| compound | space group | functional | remark | calculated band gap Eg [eV] | experiment |
|---|---|---|---|---|---|
| CuMgP | #62 | DFT-HSE06 | - | 0.49 | - |
| RhCuF5 | #15 | DFT-HSE06 | - | 3.35 | - |
| Y2NBr2Cl | #12 | DFT-HSE06 | - | 2.93 | - |
| Rh4NiLa2Ge3 | #115 | DFT-r2SCAN | - | 0.00 | - |
| MnCd4Te5 | #82 | DFT-HSE06 | - | 1.93 | Cd0.8Mn0.2Te (alloy, F-43m): band gap = 1.9 eV (0 K, band-edge photoluminescence) |
| YHoCs2Se4 | #10 | r²SCAN+rVV10 | 4f levels left out | 2.11 | - |
| CuLi2Rb3F9 | #164 | DFT-HSE06 | - | 0.00 | - |
| RbLuO2 | R-3m | DFT-HSE06 | - | 5.02 | - |
| ThRbSe2F | #11 | DFT-HSE06 | - | 3.39 | - |
| RhNiMgO4 | #74 | DFT-HSE06 | - | 0.09 | - |
| V3Nb2Cu15S20 | #111 | DFT-r2SCAN | - | 1.21 | - |
| Gd3YC2Te2 | P3m1 | DFT-HSE06 | - | 0.00 | - |